Computed values

formula; space group; case; functional; remark; result; lab value
Bi1 Fe1 O3; #161; +1% equibiaxial strain in (0001), other strain components zero; PBE; not the ground state; computed electronic band gap 0.00 eV; -
O6 Pb1 Sr1 Ti2; #123; under biaxial strain of +2% in the (001) plane; PBE; -; "E(ε) − E(0) 9.373 meV atom⁻¹; ⟨σ∥⟩ (tension positive) 5.885 GPa"; -
Pt3CdO6; Cmmm; on the lattice of Pt3ZnO6; AM05; doubtful: the gap is so narrow that the bands may be inverted; average electron effective mass 1.48 m0; -
HfTaSi2; P4/mmm; -; rev-vdW-DF2; -; "electronic density of states near the Fermi level (within about 0.2 eV) 0.507 states/eV per atom; average Fermi velocity 5.093 10⁵ m/s"; -
Al1 In1 O3; #155; -; MACE-MPA-0+D3(BJ) (machine-learned potential); -; ΔEf -2.44 eV per atom; -
CrMn2GaN; P4/mmm; -2% biaxial strain in the (001) plane; LDA; -; out-of-plane strain ε⊥ for the (001) orientation 1.055 %; -
K1 Nb1 O6 W1; #74; -; MACE-MPA-0+D3(BJ) (machine-learned potential); without LO-TO splitting; ω_max(Γ) 938 cm^-1; -
Na2 O11 Ta4; #167; -; MACE-MPA-0 (machine-learned potential); -; atomic volume 12.3 Å3/atom; volume = 11.99 Å³/atom (diffraction)
S2 W1; -; sheet, biaxial in-plane strain ε = +3%; LDA; -; valence band maximum below the vacuum level 5.84 eV; -
AsSbSeTe2; -; sheet; MACE-MPA-0 (machine-learned potential); without LO-TO splitting; ω_max(Γ) 205 cm^-1; -
O6 Sc2 Sr1 Zr1; #123; under 3 GPa; PBEsol; -; "a-axis length 3.891 angstrom; c lattice constant 8.050 angstrom; density 4.970 g/cm³; average distance from each atom to its closest neighbor 2.112 angstrom; avg. NN distance at the Zr site (12 neighbors) 2.591 angstrom"; -
Fe2CoNi; I-4m2; -1.2% uniaxial strain along [110]; PBEsol; -; "electronic density of states near the Fermi level (within about 0.2 eV) 0.880 states/eV per atom; average Fermi velocity 2.887 10⁵ m/s; spin polarization near the Fermi level -43.30 %; largest local spin magnetic moment μ_spin 2.516 μ_B; E(ε) − E(0) 1.462 meV atom⁻¹; uniaxial stress (tension positive) -3.449 GPa"; -
N3 Nb1 Ta2; #189; -; r2SCAN; -; electronic density of states near the Fermi level (within about 0.4 eV) 0.097 states/eV per atom; -
ordered Cd0.5Hg0.5S; #8; -1% strain applied along the [100] axis; GLLB-SC; -; hole conductivity effective mass (directional harmonic mean) 0.273 m0; -
B4 N3 P1; #8; -; optB88-vdW; doubtful: it includes the strain energy of another functional's geometry; ΔEf -0.66 eV per atom; -
hexagonal close-packed Rh; -; ε = +1% along [0001], all other strain components zero; PBE; doubtful; average Fermi velocity 3.660 10⁵ m/s; -